TiFeO3 [Pm-3m] by PET-OMat-S (machine-learned potential) → volume 10.9 Å³/atom; vs observed: TiFeO3 (R-3): volume 10.53 Å³/atom (diffraction)
K2CeF6 [P-62m] by PET-OMat-S (machine-learned potential) → volume 15.9 Å³/atom
3R-ScAgO2 by LDA → volume 13.2 Å³/atom
Cu4Ag3Sn3 [P3m1] by r2SCAN → volume 18.7 Å³/atom
CoCu3 [Cmmm] by PBEsol → volume 11.1 Å³/atom
Mg2SeS [P-4m2], -2% uniaxial strain along [100] by HSE06 → volume 24.2 Å³/atom
Li2ThBi2 [P-3m1] by HSE06 → volume 28.2 Å³/atom
ZrTa4Mo [Amm2], -1.5% biaxial strain in the (010) plane by CHGNet 0.3.0 (machine-learned potential) → volume 18.5 Å³/atom
Pt4NiCu5 [P4/mmm], +2% biaxial strain in the (001) plane by EAM (force field) (remark: doubtful: it relaxed to a cell whose proportions differ from the given one's by over 8%) → volume 12.6 Å³/atom
Sn3As4 [P-43m], at 1 GPa by PBEsol → volume 26.5 Å³/atom
C6F8O4 [P-1] by HSE06+D3 → volume 12.5 Å³/atom
CoP2 [Pa-3] by LDA → volume 12.7 Å³/atom